DFT results

hexagonal lithium bromide (LiBr) (#194) / GLLB-SC / CBM effective mass: 0.38 m₀
TiWO5 (Pmc21), +1.5% shear strain between [001] and [010] / PBE (remark: doubtful: the cell may not be fully relaxed) / CBM effective mass: 1.01 m₀
tetragonal AlScLa₂O₆ (#87), +3% biaxial strain in the (001) plane, other dimensions held / r²SCAN / CBM effective mass: 0.75 m₀
ZrSSe, sheet / LDA / CBM effective mass: 0.38 m₀
K2NiF6 (Fm-3m), on the lattice of Rb2NiF6 / PW91 / CBM effective mass: 3.77 m₀
cubic ScK₃F₆ / PBEsol / CBM effective mass: 0.58 m₀
Sr2HfZrO6 (P4mm) / r²SCAN (remark: doubtful: the result may have an error that comes from the set-up or the analysis) / CBM effective mass: 0.63 m₀
ZnCdF₄, two-dimensional structure, +3.6% uniaxial strain along a shortest lattice vector, other dimensions held / PBEsol / CBM effective mass: 0.55 m₀
Bi4Te3Se3, sheet, +2.25% biaxial strain in its plane / RPBE / CBM effective mass: 0.10 m₀
GaAlPSb (Pmm2) / PBE (remark: doubtful: the gap is so narrow that the bands may be inverted) / CBM effective mass: 0.15 m₀
BaSrTi2O6 (P4/mmm) / r²SCAN+D3(BJ) / CBM effective mass: 0.62 m₀
orthorhombic SnGeSi₂O₈ (#47), +0.5% uniaxial strain along [010] / AM05 / CBM effective mass: 0.30 m₀
monoclinic AlGaIn₄As₆ (#8) / r²SCAN / CBM effective mass: 0.03 m₀
monoclinic CaCdMg₂Se₄ (#8), +3% biaxial strain in the (001) plane, other dimensions held / PBE+D3(BJ) / CBM effective mass: 0.19 m₀
Mg4H7F (Amm2) / PBEsol / CBM effective mass: 0.45 m₀
tetragonal BaK₃Se₂I (#123) / LDA / CBM effective mass: 0.31 m₀
P-gold(I) bromide, -2.25% uniaxial strain along [100] / PBE+D3(BJ) / CBM effective mass: 0.66 m₀
trigonal Mg₂CaSb₂ (#164), +2.4% uniaxial strain along [1-100], other dimensions held / PBE+D3 / CBM effective mass: 0.27 m₀
monoclinic YIn₃Sc₄N₈ (#6) / r²SCAN (remark: doubtful) / CBM effective mass: 0.46 m₀
monoclinic Ga₄SnSe₇ (#7), -1% uniaxial strain along [001] / r²SCAN / CBM effective mass: 0.28 m₀
cubic indium germanate, +3.6% biaxial strain in the (001) plane / PBEsol / CBM effective mass: 0.15 m₀
orthorhombic MgBaTe₂O₇ (#40), -3% uniaxial strain along [100] / LAK / CBM effective mass: 0.97 m₀
hexagonal diamond Si (P63/mmc), +3% biaxial strain in the (0001) plane / PBEsol (remark: doubtful: the gap is so narrow that the bands may be inverted) / CBM effective mass: 0.28 m₀; vs lab value: unstrained Si (Fd-3m): electron mass 0.26 mₑ (a conductivity mass)
PbB2SnO6 (R-3) / PBE / CBM effective mass: 0.50 m₀
monoclinic Sn₄S₇Se (#6) / PBE+D3(BJ) (remark: doubtful) / CBM effective mass: 0.36 m₀
trigonal Ti₂ZrS₆ (#164), on the lattice of ZrSn2S6 / r²SCAN / CBM effective mass: 0.53 m₀
Pb2ZrSnO6 (Amm2), -3% biaxial strain in the (100) plane / r²SCAN / CBM effective mass: 0.34 m₀
trigonal AlGaCu₂O₄ (#164), +2% biaxial strain in the (0001) plane, other dimensions held / PBEsol / CBM effective mass: 0.52 m₀
tin disulfide (SnS₂), two-dimensional structure, +1.5% biaxial strain in its plane / rSCAN / CBM effective mass: 0.39 m₀
BaAl2TiO6 (P4/mmm) / PBE / CBM effective mass: 0.97 m₀
rhombohedral Sr₆Li₂SbAsO₁₂ (#148), +1.6% biaxial strain in the (11-20) plane, other dimensions held / PBEsol / CBM effective mass: 0.42 m₀
GaInO₃ II, -1% biaxial strain in the (0001) plane / PBEsol / CBM effective mass: 0.19 m₀